DFT results

TiGa₃O₆ in No. 146 by DFT-r2SCAN (remark: doubtful) -> DOS within ~0.4 eV of E_F 0.267 states/eV per atom, spin polarisation of the electronic states near the Fermi level 97.01 %
(112̄0) Al₂PAs surface in No. 160, slab thickness = 9.9 Å by revPBE+D3(BJ) (remark: doubtful: it includes the strain energy of another functional's geometry) -> surface energy per unit area 1.18 J/m2
(111) cuprite Cu₂O surface, slab thickness = 7.4 Å by DFT-PBEsol -> electron affinity χ 4.31 eV; vs experiment: Cu2O (cuprite, Pn-3m): electron affinity = 3.2 eV
(110) TiRuNiAl surface in No. 99, slab thickness = 8.6 Å by DFT (LDA) -> electron work function 4.76 eV